DFT results

formula & space group & system & functional & remark & result & measured \\
\hline
Al3NbRu4 & P4/mmm & - & LAK & - & volume 14.3 Å³ per atom & - \\
Ag2BaGeSSe3 & Cm & -1.5% isotropic strain within the (010) plane & r²SCAN & - & energy relative to the unstrained cell 2.834 meV/atom; mean in-plane stress, positive in tension -1.125 GPa & - \\
CoIrRu4 & P3m1 & uniaxial [11-20] strain of -1.6% & PBEsol+DMFT & - & largest lasting moment of a d shell in the paramagnet 0.534 μB; largest instantaneous moment of a d shell 1.587 μB; mass enhancement of the quasiparticles 1.458 & - \\
Ca2CdO2S2Zn & P3m1 & - & HSEsol & - & calculated smallest direct gap 3.000 eV & - \\
Al5Ni2Ti & P2/m & - & LDA & - & density of states within about 0.2 eV of the Fermi level 0.597 states/eV per atom & - \\
zirconium trisulfide & Cmcm & - & HSE06+D3 & - & calculated smallest direct gap 1.874 eV; hole mass (harmonic mean over directions) 0.858 m_e & ZrS3 (P21/m): hole mass = 0.87 m_e (along b, nano-ARPES); ZrS3 (ZrSe3 type, P21/m): smallest direct gap = 2.57 eV (single crystal, E perpendicular to b, optical absorption) \\
Hf2Se6Te & P-31m & - & LAK & doubtful & hole mass (harmonic mean over directions) 0.656 m_e & - \\
C12H8AuN5O3 & C2 & +1.5% isotropic strain within the (001) plane & r²SCAN+D4+SOC & doubtful & hole mass (harmonic mean over directions) 1.795 m_e & - \\
CdMnNbO6Zn & P1 & AFM stacking of FM (001) layers & HISS & - & volume 11.1 Å³ per atom & - \\
Sr2Au2InGa5 & C2 & - & r²SCAN & - & density 7.833 g/cm³; mean distance to the nearest neighbour 2.757 Å; lattice constant a 6.191 Å; lattice constant b 11.34 Å; lattice constant c 6.235 Å; β of the conventional cell 90.03 ° & - \\
Rb2S4SeTe & P1 & uniaxial [001] strain of +2.4% & PBEsol & - & calculated smallest direct gap 1.343 eV & - \\
Fe7Pt & I4/mmm & - & PBEsol & - & net moment 2.29 μB per atom & - \\
Cu3Se4Tl2 & Fmmm & - & MACE-MPA-0 (machine-learned potential) & doubtful: it relaxed to a cell whose proportions differ from the given one's by over 8%; without LO-TO splitting & top optical phonon 229 cm⁻¹ & - \\
Ba2IrS6Sr & Fm-3m & - & GAM & - & energy of formation -0.81 eV per atom & - \\
Sn3Se2Te & P-3m1 & - & optB88-vdW & - & volume 30.4 Å³ per atom & - \\
B3InP2Sb2 & Cmm2 & - & MACE-MPA-0 (machine-learned potential) & doubtful: it relaxed to a cell whose proportions differ from the given one's by over 8% & bulk modulus 95 GPa & - \\
Cu5Ni & P-3m1 & - & TM & - & net moment 0.04 μB per atom & - \\
Cu6GaSb & Pmm2 & - & PBEsol & - & density of states within about 0.2 eV of the Fermi level 0.269 states/eV per atom & - \\
As2SSe2 & R-3m & - & HSE06+D3 & - & calculated band gap 0.96 eV & As2SSe2 (amorphous): optical gap = 1.62 eV (298 K, photon energy where absorption coefficient is about 8 cm-1, optical transmission) \\
Fe2Ni9Si & P4/mmm & - & r²SCAN & - & volume 10.7 Å³ per atom & - \\
AuCuPd2Sn2 & P3m1 & - & HSE06 & - & density of states within about 0.2 eV of the Fermi level 0.257 states/eV per atom & - \\
Ag2Ba2SSe4Ti & Cm & cell parameters taken from Ba2Ag2ZrSe4S & PBEsol & - & density of states within about 0.2 eV of the Fermi level 0.131 states/eV per atom & - \\
lutetium tantalate & Cmc2_1 & - & HSE06 & - & calculated smallest direct gap 5.351 eV & - \\
Ru5NiCu4 & P3m1 & - & HSEsol & doubtful & volume 12.6 Å³ per atom & - \\